K3Y2Sc4Ni4Bi5Se2 (space group R3m) by r2SCAN+rVV10 → crystal density 5.75 g/cm^3, cohesive energy of the solid 4.23 eV per atom, electronic DOS g(EF) 0.18 per eV per atom
Rb13K4CuC18O18N18 (space group P1) by hybrid DFT (HSE06) → calculated electronic band gap Eg with SOC included 5.32 eV
orthorhombic Ca2Sn by r2SCAN+rVV10 → crystal density 3.51 g/cm^3, formation energy ΔEcp relative to the most competing phases -65 meV/atom, cohesive energy of the solid 3.40 eV per atom; vs measured: density = 3.47 g/cm³ (single crystal, 273 K)
MoIn26SnP26 (space group F-43m), (110) surface by r2SCAN+rVV10 → ionization potential 5.2 eV
Na2PoO4 (space group Pbcn) by DFT (r2SCAN) → calculated band gap Eg 1.2 eV
LiSrLa3ZnSb2O12 (space group P1) by hybrid DFT (HSE06) → calculated band gap Eg 5.1 eV
HfTa2Ir2CuInSn2 (space group Imm2) by TASK → calculated Eg^dir − Eg (TASK) 0.22 eV
KNiH9C2O10 (space group P-1) by r2SCAN+U → shear modulus G 19 GPa, E 49 GPa
BiAsTe3 (space group C2/m) by r2SCAN+U+rVV10 → shear modulus G 15 GPa, E 38 GPa
Mo3CP (space group Cmcm), (130) surface by DFT (r2SCAN) → surface energy 1.1 J/m^2
MnPd15AsS15 (space group P1) by DFT (r2SCAN) → enthalpy of formation -0.5 eV per atom
LiMg3IrPtGa2 (space group P-4m2) by r2SCAN+rVV10 → K0 113 GPa
Zr6Os4Hg3 (space group I4/mmm), compare: mixture by DFT (LDA) → LDA equilibrium volume 18.23 Å^3/atom, LDA formation energy -0.420 eV per atom
ScMg2Rh2 (space group I4/mmm), (001) surface, sites: 2 by RPA, on RPBE's structures → E_ads^RPA(CO) -0.02 eV
Rh2TiGa (space group P4/mmm) by DFT-PBEsol → calculated band gap Eg 0.0 eV
scheelite SrWO4 by r2SCAN+U → shear modulus G 35 GPa, E 91 GPa
Nb4W4CuHg (space group C2/m) by DFT (r2SCAN) → mean atomic volume 17 Å^3/atom
La3GeC (space group Pnma), (100) surface by DFT (r2SCAN) → surface energy 0.6 J/m^2
LaZr3N4 (space group Pm-3m) by DFT (r2SCAN) → crystal density 7.14 g/cm^3, formation energy ΔEcp relative to the most competing phases 274 meV/atom, cohesive energy of the solid 6.60 eV per atom, electronic DOS g(EF) 0.31 per eV per atom
luzonite-type Ga3AlAs4 by HSE06 with spin-orbit coupling → calculated band gap Eg 1.6 eV; vs measured: Ga0.75Al0.25As (alloy, F-43m): band gap = 1.81 eV (film, 300 K, direct, reflectivity)
Ti6PdAu (space group Pm-3) by DFT (r2SCAN) → calculated band gap Eg 0.0 eV
Ba2Sc8Ir5Cu3 (space group I4/mmm), (001) surface by DFT-PBEsol → surface energy 0.2 J/m^2
Na2PSe2S (space group C2/m) by r2SCAN+rVV10 → calculated band gap Eg 2.3 eV
Sc2CO (space group I41/amd), (100) surface by DFT (r2SCAN) → surface energy 1.3 J/m^2
Th2FeNiSb2 (space group I-42d) by r2SCAN+rVV10 → mean atomic volume 23 Å^3/atom
Lu4MgAl6O16 (space group C2/m), neutral Va_{O}, under oxygen-rich conditions by DFT (r2SCAN) → E_f 6.7 eV
Ti2Mo3N6 (space group P6_3/mcm) by DFT (r2SCAN) → mean atomic volume 10 Å^3/atom
Sr3(BO3)2 (space group R-3c) by PBEsol ΔSCF, scaled to measurement → estimated energy of the first Ce³⁺ 4f–5d absorption band 3.43 eV
HfZr2Ni2 (space group P4/mbm), (100) surface, treated as non-magnetic by DFT (r2SCAN) → WF 3.9 eV
BiB2AsO6 (space group P1), (101) surface by DFT (r2SCAN) → surface energy 0.5 J/m^2
Li2GeI2Br2 (space group R-3m) by derived from HSE06+D3, and from the study of doping limits (r2SCAN+rVV10, against HSE06's band edges) → Fermi energy range ΔEF between the two doping limits 1.00 eV
PbBiO2(IO3) (space group Aem2) by r2SCAN+rVV10 → K0 34 GPa